Computed values

A (10$\bar{1}$0) slab of NiIn$_{6}$Bi$_{2}$ [No. 189] (d$_{slab}$ = 13.8 Å) was studied in N12, where its electronic DOS in a window of about ±0.2 eV centered on the Fermi energy equals 0.459 states/eV per atom.

A (100) slab of MgVGe [No. 129] (d$_{slab}$ = 5.7 Å) was studied in DFT-r2SCAN (remark: doubtful), where its electronic DOS in a window of about ±0.2 eV centered on the Fermi energy equals 0.593 states/eV per atom, its spin polarization near the Fermi level equals 19.30 % and its maximum local spin moment equals 1.565 μB.

Ag4SnSb [P4/mmm] was studied in DFT-HSE06, where its electronic DOS in a window of about ±0.2 eV centered on the Fermi energy equals 0.308 states/eV per atom.

Within DFT-HSE06, a (100) slab of Ca$_{2}$Pt$_{2}$Sn [No. 71] (d$_{slab}$ = 8.9 Å) is found to have an electronic DOS in a window of about ±0.2 eV centered on the Fermi energy of 0.463 states/eV per atom.

WRuNi$_{2}$ [No. 119] was studied in HSE03, where its electronic DOS in a window of about ±0.2 eV centered on the Fermi energy equals 0.529 states/eV per atom and its mean magnitude of the group velocity on the Fermi surface equals 4.449 10⁵ m/s.

The (100) surface of BaPdSi3 [I4mm] (4.4 Å film) was studied in DFT-r2SCAN, where its electronic DOS in a window of about ±0.2 eV centered on the Fermi energy equals 0.503 states/eV per atom.

Sc$_{4}$GeS$_{3}$ [No. 139] was studied in DFT-PBEsol, where its electronic DOS in a window of about ±0.2 eV centered on the Fermi energy equals 0.368 states/eV per atom, its Hill-averaged shear modulus G$_{H}$ equals 64.46 GPa, its Hill-averaged Young's modulus equals 159.4 GPa, its elastic stiffness coefficient c$_{11}$ equals 242.8 GPa, its elastic stiffness coefficient c$_{12}$ equals 31.15 GPa and its elastic stiffness coefficient c$_{13}$ equals 30.36 GPa.

Within MS-B86bl, a (101) slab of AuIn$_{8}$ [No. 139] (d$_{slab}$ = 8.2 Å) (remark: doubtful) is found to have an electronic DOS in a window of about ±0.2 eV centered on the Fermi energy of 0.352 states/eV per atom.

The (110) surface of FeCu8 [I4/mmm] (10.7 Å film) was studied in optB88-vdW (remark: not the ground state), where its electronic DOS in a window of about ±0.2 eV centered on the Fermi energy equals 0.647 states/eV per atom, its spin polarization near the Fermi level equals -51.56 % and its maximum local spin moment equals 2.667 μB.

Within DFT-r2SCAN, NiPt [No. 156] is found to have an electronic DOS in a window of about ±0.2 eV centered on the Fermi energy of 0.849 states/eV per atom, a spin polarization near the Fermi level of -56.92 % and a maximum local spin moment of 1.089 μB. Measurements on Ni0.5Pt0.5 (alloy, Fm-3m) find an ordered moment of 0.28 μB (for Ni, magnetic diffuse neutron scattering).

Within BEEF-vdW, a (100) slab of SrPd$_{4}$Bi$_{2}$ [No. 136] (d$_{slab}$ = 12.3 Å) (remark: doubtful) is found to have an electronic DOS in a window of about ±0.2 eV centered on the Fermi energy of 0.603 states/eV per atom.

A (11$\bar{2}$0) slab of PdNi$_{3}$In$_{6}$ [No. 156] (d$_{slab}$ = 4.4 Å) was studied in DFT-PBEsol (remark: doubtful), where its electronic DOS in a window of about ±0.2 eV centered on the Fermi energy equals 0.575 states/eV per atom.